HSE06 gives interstitial oxygen in low-density amorphous InGaZnO4 (4.75 g/cm³) (site with a peroxo group for q = 0, binding Ga (1.91 Å) and In (2.21 Å) through one O, Zn (2.06 Å) and In (2.22 Å) through the other) (remark: a learned potential made the glass; not checked against measurements, and a related check on crystals missed; one site in one model) a transition level above valence band (0/-2) of 1.13 eV. HSE06 on r2SCAN geometries predicts that an O atom (bonded to 1 Ga and 2 Zn; 2.91 Å from the defect) at interstitial H (charge -1; as H on metal; nearest metals Zn at 1.6 Å, Zn at 1.6 Å, Zn at 2.6 Å, Zn at 2.8 Å and Zn at 3.5 Å) in amorphous Ga-Zn oxide (Ga:Zn = 1:2) (remark: such values missed their lab check; a learned potential made the glass; usually not the lowest form at this charge; includes a lasting rearrangement of the glass) has a quadrupole coupling C_Q of ¹⁷O of 3.22 MHz. ωB97M-V//PBE0-D3(BJ) predicts that the gas-phase reaction Bi(NMe2)3 + NH3 → Bi(NH2)(NMe2)2 + HNMe2 (remark: not checked against measurements; the barrier from the reactants' complex may be much higher) has an activation enthalpy at 298 K (one step, from separated reactants) of 57.3 kJ/mol, a Gibbs energy of activation at 298 K and 1 bar (one step, from separated reactants) of 102 kJ/mol, a Gibbs energy of activation at 500 K and 1 bar (one step, from separated reactants) of 133 kJ/mol and a Gibbs energy of activation at 700 K and 1 bar (one step, from separated reactants) of 162 kJ/mol. In the lab, BaPdGe3 (I4mm) shows a = 4.551 Å (single crystal, single-crystal X-ray diffraction). r²SCAN gives BaPdGe3 [I4mm] a lattice constant a of 4.579 Å and a lattice constant c of 10.396 Å. ωB97M-V//ωB97X-D3(BJ) gives the gas-phase dissociation InCl2(NMe2)⁻ → InCl2 + NMe2⁻ (remark: not checked against measurements) a dissociation energy at 0 K of 3.72 eV. transition-state theory on r2SCAN+rVV10 predicts that the reaction PH2(tBu) → PH2* + tBu* (PH2(tBu) = (tert-butyl)phosphine) on bare Si0.5Ge0.5(100) in the p(2×2) buckled-dimer reconstruction (supercell area 1.22 nm², p_gas = 10 Pa) (remark: this method missed its lab check on sticking probabilities; a lower path may exist; one random arrangement of the alloy; with estimated vibrations) has a log10 of the prefactor of the reaction from the adsorbed state in s⁻¹ (250 °C) of 12.8 and a log10 of the rate constant of the reaction from the adsorbed state in s⁻¹ (250 °C) of -12.4. HSE06 ΔSCF on r2SCAN geometries predicts that the H_i–N_Si center in c-Si (charge 0, atom: Si with 1 H at 1.47 Å and 3 Si at 2.32 to 2.33 Å, 1.5 Å from the defect) (remark: such values missed their lab check; one k-point can split like atoms by about 0.3 eV; the frozen core may make Si's shifts 10 to 20% too large; it gave Si-H's shift the wrong sign; r2SCAN's shift here is over 100% off that measured for like bonds) has a core-level Si 2p binding-energy shift (relative to the perfect crystal) of -0.33 eV. r²SCAN gives an O atom (bonded to 2 In and 1 Ga; to 2 In, 1 Ga and 1 Zn without the defect; 3.76 Å from the defect) at interstitial H (charge -1; as a hydroxyl; nearest metals Ga at 2.4 Å, Zn at 2.6 Å, In at 2.7 Å, In at 2.7 Å and Zn at 3.0 Å) in non-crystalline In–Ga–Zn oxide with [In]:[Ga]:[Zn] = 1:3:6 (remark: such values missed their lab check; a learned potential made the glass; metals trap two of the electrons, and in HSE06 such forms are almost never as stable as charge +1) a quadrupole coupling C_Q of ¹⁷O of 5.22 MHz and a field-gradient asymmetry η of 0.27. DD-PBE0 on HSE06 geometries predicts that P_Al in corundum (Al2O3) (charge +1, spin 1/2, about C3 symmetry, nucleus: O with 3 Al at 1.81 to 1.94 Å, 2.23 Å from the atom with the most spin, mean of 3 alike) (remark: this charge is never the stable one) has an isotropic ¹⁷O hyperfine coupling a of -72.5 MHz, an axial ¹⁷O hyperfine coupling b (A∥ = a + 2b) of -17.3 MHz, a quadrupole coupling eQVzz/h of ¹⁷O of 2.18 MHz and a net spin on the atom (in its Voronoi cell) of 0.105 electrons. ωB97M-V/C-PCM//B3LYP-D4 with no outer waters gives the ligand exchange reaction [Fe(H2O)6]³⁺ + CH2N5⁻ → [Fe(CH3N5)(OH)(H2O)4]²⁺ + H2O in water (ligand, in any protonation state: 5-aminotetrazolate) (remark: the same calculation in ωB97M-V/SMD missed its lab check) a log10 of the binding constant at 25 °C of 26.7. RPBE//rev-vdW-DF2 predicts that atomic N overlayer on Si-terminated TiSi2(111), Strukturbericht type C54 (cell cross-section 1.36 nm^2) (remark: not checked against measurements; the surface itself rearranges; lies above a mixture of thinner and denser layers in rev-vdW-DF2) has a mean formation energy per adsorbate (6.6 per nm², against N2(g)) of -0.70 eV, a mean formation energy per adsorbate (8.8 per nm², against N2(g)) of -0.67 eV, a mean formation energy per adsorbate (13.2 per nm², against N2(g)) of -0.65 eV and a mean formation energy per adsorbate (15.4 per nm², against N2(g)) of -0.65 eV. r2SCAN+rVV10//rev-vdW-DF2 predicts that SiHF adsorbed on Si-terminated ZrSi2(021) (axes c < a < b) (remark: the same calculation in rev-vdW-DF2 missed its lab check) has a formation energy (against HF(g), SiH4(g) and H2(g)) of -2.04 eV. PBE0-D3(BJ)//ωB97X-D3(BJ) gives the polar dissociation of an isolated ZrF4(PH3) molecule to ZrF3(PH3)⁺ and F⁻ by electron impact (remark: not checked against measurements) a thermochemical threshold energy at 0 K of 9.51 eV. r2SCAN on r2SCAN+rVV10 geometries predicts that a surface Si atom (bonded to 4 Ni and Si, and to Si of the adsorbate; 0.1 Å above the adsorbate-free surface's top heavy atom) beside reacted SiH4 (split into SiH3 (on Ni and Si) and H (on Si)) on clean NiSi(010) slab (Miller indices referred to the Pnma cell with b shortest) (surface concentration Γ = 0.89 nm⁻²) (remark: the thin slab distorts; the surface is metastable, as it has a lower form; other products may be lower) has a Bader charge of Si (ground state) of 0.30 e and a Bader charge of Si (with the core hole, counting its charge) of -0.77 e. LDA predicts that Ce-doped rutile TiO2 (1 Ce replacing Ti in 8 formula units) (stress-free, space group P1, the ideal rutile cell's axes a ≤ b, single domain at 0 K and fixed strain) (remark: the same calculation in r2SCAN+rVV10 missed its lab check; functionals disagree on how polar it is; the cell is polar, so this may be a frozen ferroelectric's response; undoped rutile TiO2 comes out much too soft) has a permittivity between fields of ±1 MV/cm (along c) of 168, a polarization induced by 1 MV/cm (along c, in the stiffer sense) of 13.38 μC/cm², an energy density stored at 1 MV/cm (along c, in the stiffer sense) of 6.21 J/cm³, a polarization induced by 1 MV/cm (along c, in the softer sense) of 16.26 μC/cm² and an energy density stored at 1 MV/cm (along c, in the softer sense) of 6.33 J/cm³. r2SCAN with half a core hole predicts that an O atom (neighbours Zn at 1.87 Å (which has 4 O), In at 2.16 Å (6 O), In at 2.25 Å (5 O), In at 2.26 Å (5 O); 2.75 Å from the defect) at an O vacancy (charge +2; the missing O was bonded to 3 In and 1 Zn; nearest metals In at 2.2 Å, In at 2.2 Å, In at 2.4 Å, Zn at 2.9 Å and In at 3.6 Å) in non-crystalline In–Ga–Zn oxide with [In]:[Ga]:[Zn] = 2:1:1 (1 eV smearing, energy calibration from the experimental ZnO peak position) (remark: such values missed their lab check; a learned potential made the glass; includes a lasting rearrangement of the glass) has an onset of the O K-edge absorption (where the cross-section reaches 0.25 Mb) of 531.36 eV, a centroid of the O K-edge absorption (over 528 to 548 eV) of 538.66 eV, a peak energy of the O K-edge absorption (1st of 4 peaks) of 533.8 eV, a peak energy of the O K-edge absorption (2nd of 4 peaks) of 538.2 eV, a peak energy of the O K-edge absorption (3rd of 4 peaks) of 541.3 eV and a peak energy of the O K-edge absorption (4th of 4 peaks) of 544.4 eV. r2SCAN+rVV10 predicts that a short-circuited Pd(001)/PbTiO3(001)/Pd(001) capacitor with a tetragonal P4mm film (17 cation planes thick, ending in PbO, fcc Pd strained to fit the film, abrupt single-domain model) (remark: this method missed its lab check; includes any change in the interface's bonding) has a change in the electron barrier on polarization switching (pointing away from the electrode minus toward it) of 0.79 eV, a change in the electron barrier on polarization switching (pointing away from the electrode minus toward it, scaled to a thick film) of 0.90 eV and an effective screening length of 0.043 Å. LAK on r2SCAN geometries gives an In atom (bonded to 6 O; 3.59 Å from the defect) at interstitial H (charge -1; as a hydroxyl; nearest metals In at 2.6 Å, Zn at 2.7 Å, In at 2.8 Å, Zn at 2.8 Å and Zn at 2.9 Å) in amorphous oxide of In and Zn in the atomic ratio 1:2 (remark: such values missed their lab check, which had only other elements; a learned potential made the glass; metals trap two of the electrons, and in HSE06 such forms are almost never as stable as charge +1; includes a lasting rearrangement of the glass) a quadrupole coupling C_Q of ¹¹⁵In of 283 MHz. r2SCAN on r2SCAN+rVV10 geometries gives a surface Cu atom (bonded to 9 Cu, and to S of the adsorbate; 0.1 Å above the adsorbate-free surface's top heavy atom) beside intact adsorbed BuSH on clean Cu(111) (surface concentration Γ = 1.14 nm⁻²) a Bader charge of Cu (ground state) of 0.09 e and a Bader charge of Cu (with the core hole, counting its charge) of 0.59 e. RPBE//r2SCAN+rVV10 predicts that the reaction 1/2 O2(g) → O(surface) on TiN(100) surface carrying 11.2 adsorbed oxygen atoms per nm², with no adsorbates beforehand (0.71 nm^2 surface supercell) (remark: not checked against measurements; a rebuilt layer, which a real surface needn't reach; the slab may be too thin) has a mean reaction energy (from zero up to this coverage) of -2.82 eV and a mean reaction energy (from 8.4 per nm² up to this coverage) of -2.56 eV. HSE06 on r2SCAN+rVV10 geometries predicts that Mg-Si codoped zincblende AlN with 16.7% and 16.7% of the cations replaced, respectively (zero pressure, one Al32Mg8Si8N48 SQS) (remark: this method missed its lab check) has a calculated band gap (counting any defect levels) of 3.86 eV. r2SCAN+rVV10//rev-vdW-DF2 gives adsorbed CH3C(C)CHCC on Ru(0001) with preadsorbed O at 11.8 atoms/nm² (cell cross-section 1.02 nm^2) (remark: the same calculation in rev-vdW-DF2 missed its lab check on clean surfaces) a formation energy (against CH4(g) and H2(g)) of 8.42 eV and a change in adsorption energy from the clean surface (positive if weaker) of 2.34 eV. LDA predicts that wurtzite AlN with Sc on 8.33% of the cation sites (stress-free, one quasi-random Al44Sc4N48 cell) has a static permittivity perpendicular to c (at fixed strain) of 8.50 and a static permittivity along c (at fixed strain) of 10.41. rev-vdW-DF2 gives the decomposition of HCOOH* to COOH* + H* over Mo(110) in the presence of coadsorbed cyclopentadienyl (Cp) at 2.3 nm⁻² (cell cross-section 1.75 nm^2) (remark: this method missed its lab check on clean surfaces' barriers) an activation barrier from the adsorbed reactant of 0.29 eV and a reverse activation barrier from the separately adsorbed products of 0.89 eV.